{"formula": "TiS2I2", "sg": "C2/m", "xc": "r2SCAN+rVV10 shifted to the HSE06 gap", "refractive index at 589 nm (at 44° from c)": 2.60, "refractive index at 589 nm (along b)": 2.75, "refractive index at 589 nm (at 24° from a)": 2.97}
{"formula": "NaAg2PuBr6", "sg": "R-3", "xc": "r2SCAN+rVV10 shifted to the HSE06 gap", "refractive index at 589 nm (across c)": 1.90, "refractive index at 589 nm (along c)": 1.88}
{"formula": "Y4N2S3", "sg": "C2/m", "xc": "r2SCAN shifted to the HSE06 gap", "refractive index at 589 nm (perpendicular to the ab plane)": 2.48, "refractive index at 589 nm (along a)": 2.51, "refractive index at 589 nm (along b)": 2.52}
{"formula": "(NH4)2H2P2O6", "sg": "Pccn", "xc": "r2SCAN+rVV10 shifted to the HSE06 gap", "refractive index at 589 nm (along a)": 1.55, "refractive index at 589 nm (along b)": 1.56, "refractive index at 589 nm (along c)": 1.56}
{"formula": "LiHgPd2F8", "sg": "C2/m", "xc": "r2SCAN shifted to the HSE06 gap", "refractive index at 589 nm (at 16° from c)": 1.19, "refractive index at 589 nm (at 38° from a)": 1.90, "refractive index at 589 nm (at 33° from b)": 1.97}
{"formula": "Sr2C3", "sg": "Fdd2", "xc": "r2SCAN shifted to the HSE06 gap", "refractive index at 589 nm (along a)": 3.52, "refractive index at 589 nm (along b)": 3.07, "refractive index at 589 nm (along c)": 2.41}
{"formula": "Fr4NpO5", "sg": "I4", "xc": "r2SCAN+rVV10 shifted to the HSE06 gap", "refractive index at 589 nm (across c)": 1.93, "refractive index at 589 nm (along c)": 1.84}
{"formula": "La3MoO6", "sg": "R-3", "xc": "r2SCAN+U shifted to the HSE06 gap", "refractive index at 589 nm (across c)": 2.19, "refractive index at 589 nm (along c)": 2.16}
{"formula": "magnesium manganite (MgMn2O4)", "sg": "Imma", "xc": "r2SCAN+U shifted to the HSE06 gap", "refractive index at 589 nm (along a)": 2.71, "refractive index at 589 nm (along b)": 3.04, "refractive index at 589 nm (along c)": 2.57}
{"formula": "Mg2TaN3", "sg": "Cmc2_1", "xc": "r2SCAN shifted to the HSE06 gap", "refractive index at 589 nm (along a)": 2.32, "refractive index at 589 nm (along b)": 2.24, "refractive index at 589 nm (along c)": 2.27}
{"formula": "K2PbCdO4", "sg": "P2/m", "xc": "r2SCAN shifted to the HSE06 gap", "refractive index at 589 nm (at 32° from c)": 1.99, "refractive index at 589 nm (along b)": 2.11, "refractive index at 589 nm (at 14° from a)": 2.16}
{"formula": "Cu4ZrS4", "sg": "I-42m", "xc": "r2SCAN shifted to the HSE06 gap", "refractive index at 589 nm (across c)": 2.99, "refractive index at 589 nm (along c)": 2.95}
{"formula": "Ba2CuTeS5", "sg": "Cmc2_1", "xc": "r2SCAN+rVV10 shifted to the HSE06 gap", "refractive index at 589 nm (along a)": 2.46, "refractive index at 589 nm (along b)": 2.81, "refractive index at 589 nm (along c)": 2.90}
{"formula": "yttrium sesquichloride (Y2Cl3)", "sg": "C2/m", "xc": "r2SCAN+rVV10 shifted to the HSE06 gap", "refractive index at 589 nm (at 10° from a)": 1.76, "refractive index at 589 nm (along b)": 2.25, "refractive index at 589 nm (nearly perpendicular to the ab plane)": 2.63}
{"formula": "SrTb2Se4", "sg": "Pnma", "xc": "r2SCAN+rVV10 shifted to the HSE06 gap", "refractive index at 589 nm (along a)": 2.66, "refractive index at 589 nm (along b)": 2.74, "refractive index at 589 nm (along c)": 2.73}
{"formula": "LaGeTe3", "sg": "P2_1/c", "xc": "r2SCAN+rVV10 shifted to the HSE06 gap", "refractive index at 589 nm (at 22° from c)": 4.02, "refractive index at 589 nm (along b)": 4.06, "refractive index at 589 nm (at 57° from a)": 4.46}
{"formula": "C7H8ClN3O4", "sg": "Cc", "xc": "r2SCAN+rVV10 shifted to the HSE06 gap", "refractive index at 589 nm (at 15° from c)": 1.66, "refractive index at 589 nm (along b)": 2.03, "refractive index at 589 nm (at 28° from a)": 2.07}
{"formula": "C10H20Cl2CuN4O10", "sg": "P-1", "xc": "r2SCAN+rVV10 shifted to the HSE06 gap", "refractive index at 589 nm (at 33° from a)": 1.51, "refractive index at 589 nm (at 57° from a)": 1.74, "refractive index at 589 nm (at 29° from b)": 1.83}
{"formula": "Na2MnRh2S6", "sg": "C2/m", "xc": "r2SCAN shifted to the HSE06 gap", "refractive index at 589 nm (perpendicular to the ab plane)": 2.35, "refractive index at 589 nm (along a)": 3.54, "refractive index at 589 nm (along b)": 3.57}
{"formula": "Li2WO4-IV", "sg": "C2/c", "xc": "r2SCAN shifted to the HSE06 gap", "refractive index at 589 nm (along b)": 1.99, "refractive index at 589 nm (along c)": 2.07, "refractive index at 589 nm (along a)": 2.14, "measured": "Li2WO4 (R-3): refractive index 1.658 (powder, at 589 nm, in the basal plane, grain immersion)"}
{"formula": "MnCrTi3(PO4)6", "sg": "P1", "xc": "r2SCAN+U shifted to the HSE06 gap", "refractive index at 589 nm (at 21° from c)": 1.92, "refractive index at 589 nm (at 42° from b)": 2.04, "refractive index at 589 nm (at 34° from a)": 2.11}
{"formula": "BiCu2AlS4", "sg": "I-42m", "xc": "r2SCAN shifted to the HSE06 gap + spin-orbit coupling", "refractive index at 589 nm (across c)": 2.75, "refractive index at 589 nm (along c)": 3.09}
{"formula": "Pb2FePuO8", "sg": "Cmmm", "xc": "r2SCAN shifted to the HSE06 gap", "refractive index at 589 nm (along a)": 2.50, "refractive index at 589 nm (along b)": 2.36, "refractive index at 589 nm (along c)": 2.63}
{"formula": "DyErSe2Br2", "sg": "Pmm2", "xc": "r2SCAN+rVV10 shifted to the HSE06 gap", "refractive index at 589 nm (along a)": 2.33, "refractive index at 589 nm (along b)": 2.47, "refractive index at 589 nm (along c)": 2.22}